Calculated properties

ordered Mg0.25Zn0.75O in Cm by GGA-PBE → lattice constant a 11.96 Å, lattice constant b 3.292 Å, lattice constant c 5.677 Å, density 4.804 g/cm³, mean distance to the nearest neighbour 1.992 Å, β of the conventional cell 118.3 °
L12-ordered Fe3Pt by GGA-PBEsol → lattice constant a 3.687 Å, density 12.01 g/cm³, mean distance to the nearest neighbour 2.607 Å; vs measured: a = 3.87 Å (diffraction)
Na2CaCoF7 in Ima2 by PBE+U → lattice constant a 11.11 Å, lattice constant b 7.579 Å, lattice constant c 7.864 Å
ordered Ga0.125Al0.875As in P-4m2 by r²SCAN → lattice constant a 8.033 Å, lattice constant c 5.671 Å, density 3.893 g/cm³, mean distance to the nearest neighbour 2.457 Å, shortest distance from Al to its first shell of neighbours 2.456 Å, longest distance from Al to its first shell of neighbours 2.459 Å